Computed values

Compound  Symmetry  Case  Method  Remark  Volume [Å³ per atom]  experiment
carborundum  Imm2  -  PBEsol  -  10.5  SiC (R3m): volume 10.35 Å³/atom (diffraction)
CsCl-type HgLa  Pm-3m  -  RPBE  -  31.4  volume 28.85 Å³/atom (diffraction)
Co3Ni3Pt2  Pm  -  EAM (force field)  -  12.0  -
Rb2Zn3GeAs4  C222  +1% biaxial strain in the (001) plane  PBEsol  -  24.4  -
Ag5Cl4F  I4/mmm  +3% isotropic strain within the (100) plane  PBEsol  -  20.8  -
Ag8SnSe6  Pmn21  -1.5% biaxial strain in the (001) plane  r²SCAN  -  23.0  unstrained Ag8SnSe6 (Pmn21): volume 22.80 Å³/atom (diffraction)
RuTe2  Pa-3  -  r²SCAN  -  22.3  volume 21.75 Å³/atom (diffraction)
Al4TeSe2S  P3m1  -  PBE+D3(BJ)  -  25.1  -
MnNi7O8  Fm-3m  -  PBE+U  -  9.6  -
BiHgO2  P6_3/mmc  -  PBE  -  20.3  -
Ni3PtSi4  Cmc2_1  -0.8% axial strain in the [010] direction  GFN1-xTB (tight binding)  doubtful: it relaxed to a cell whose proportions differ from the given one's by over 8%  14.6  -
Ga3Te2S  P-3m1  P-3m1 order with 33% unlike pairs  PET-MAD-S 1.6 (machine-learned potential)  -  22.7  -